Compound	Symmetry	Case	Functional	Remark	Result	lab value
BrCl2CsSr	P4mm	-	rev-vdW-DF2	-	bulk modulus 20 GPa	-
Cl2ILi3	I4/mmm	(100)-oriented surface, slab thickness = 5.8 Å	GGA-PBEsol	doubtful: the cell's symmetry or starting geometry may have kept it from a lower structure	electron affinity 2.1 eV	-
aluminum orthoniobate (AlNbO4)	Pbcn	neutral O interstitial (O(i)), supercell size: 48 atoms, reference: pure elements	GGA-PBEsol	-	formation energy 2.3 eV	-
AlInP2	P-4m2	-	WC	-	elastic Debye temperature 374.3 K	-
Sr2MnSnO6	P-3m1	-	GGA-PBE	-	elastic constant C12 34.91 GPa; elastic constant C13 16.65 GPa; elastic constant C33 230.0 GPa; elastic constant C44 4.61 GPa; Poisson's ratio (Hill average) 0.340	-
AgBa2Sb	Fm-3m	(110)-oriented surface, slab thickness = 11.6 Å	r²SCAN	doubtful: it includes the strain energy of another functional's geometry	surface energy 0.5 J/m2	-
hcp aluminium	-	(10-10)-oriented surface, slab thickness = 7.4 Å	GGA-PBEsol	-	surface energy 0.9 J/m2	Al (Fm-3m): mean surface energy 0.98 J/m² (crystal-vapor)
AsGa5P4	R3m	(11-20)-oriented surface, slab thickness = 5.8 Å	PBE+D3	-	electron affinity 4.9 eV	-
AlLiSi	P4/nmm	-	MACE-MPA-0 (machine-learned potential)	-	formation energy -0.1 eV/atom	-
Cd4Se2STe	Amm2	-	GGA-PBE	-	formation energy -0.6 eV/atom	-
Ba2O9SnSrZr2	P3m1	-	GGA-PBE	-	energy of mixing from Ba2SrZr3O9 and Ba2SrSn3O9 in the P-3m1 structure -19.59 meV/atom	-
niobium monophosphide (NbP)	I41md	(110)-oriented surface, slab thickness = 4.7 Å	MS2	-	work function 4.6 eV	-
gallium mononitride (GaN)	-	(10-10)-oriented film, t ≈ 14 Å, outermost Ga atoms replaced with In	PBE+D3	-	calculated smallest direct gap 0.635 eV	-
Ga4O8Sn	C2/m	-	GFN1-xTB (tight binding)	-	bulk modulus 108 GPa	-
Br4CdFe	C2/m	2D slab, 1-layer-thick film	rVV10	-	magnetic moment 0.7 μB/atom	-
SnGe2Sb2Te6	Cm	-	rVV10	-	density of states within about 0.4 eV of the Fermi level 0.214 states/eV per atom	-
CGe3	P3m1	-	GGA-PBEsol	-	volume 17 Å³/atom	-
Hf2N6TiWZr2	C2	-	vdW-DF-cx	-	volume 11 Å³/atom	-
beta-nickel monoaluminide	-	-	GGA-PBE	-	density of states within about 0.2 eV of the Fermi level 0.425 states/eV per atom; mean Fermi velocity 7.236 10⁵ m/s	-
cesium manganese triiodide (CsMnI3)	P63/mmc	K at the Cs position (KCs), 1 of 6 replaced	GGA-PBEsol	-	net spin moment of the cell 0.000 μB; largest spin moment on one atom 4.337 μB	-
silver orthothiophosphate (Ag3PS4)	Pmn21	(100)-oriented surface, slab thickness = 11.3 Å	LAK	-	calculated band gap 2.4 eV	bulk Ag3PS4 (Pmn21): band gap 2.43 eV (powder, diffuse reflectance)
Ag2CuSn	Pmn21	(100)-oriented surface, slab thickness = 9.2 Å	GGA-PBE	-	work function 4.4 eV	-
Ga5InTe6	Cm	2D slab, 2L	HSE06@PBE	-	calculated smallest direct gap 1.923 eV	-
Hg2TeSe	P-4m2	neutral Hg-on-Se antisite, 32-atom cell, from the pure elements	DFT-LDA	doubtful: it includes the strain energy of another functional's geometry	formation energy 3.6 eV	-
alpha-quartz silicon(IV) oxide	P3221	(0001)-oriented surface, slab thickness = 5.5 Å	PBE+D3(BJ)	-	electron affinity 4.8 eV	SiO2 (phase not stated): electron affinity 0.9 eV
Ge3Si2Sn	P3m1	P at the Ge position (PGe) (next to 1 Ge and 3 Sn), 1 of 12 replaced	GGA-PBE	-	substitution energy 0.0 eV	-
rock-salt yttrium(III) nitride	-	(110)-oriented surface, slab thickness = 10.3 Å	r²SCAN	-	ionization potential 2.9 eV	-
14H-cadmium diiodide	-	2D slab, 1-layer-thick film	PBE+D3(BJ)	-	cleavage energy 0.2 J/m2	-
barium zirconium oxide (BaZrO3)	I4/mcm	La at the Zr position (LaZr), 1 of 6 replaced	GGA-PBEsol	-	net spin moment of the cell 0.956 μB; largest spin moment on one atom 0.165 μB	-
In5P2As2Sb	I-4m2	(100) surface, 8.6 Å film	DFT-LDA	-	surface energy 0.6 J/m2	-
barium tin tetrafluoride (BaSnF4)	P4/nmm	2D slab, 2L	PBE+D3(BJ)	-	electron affinity 2.2 eV	-
Ba3Ca	P63/mmc	neutral Ba vacancy defect (VBa), calculated in a cell of 24 atoms	GGA-PBE	-	density of states within about 0.4 eV of the Fermi level 1.773 states/eV per atom	-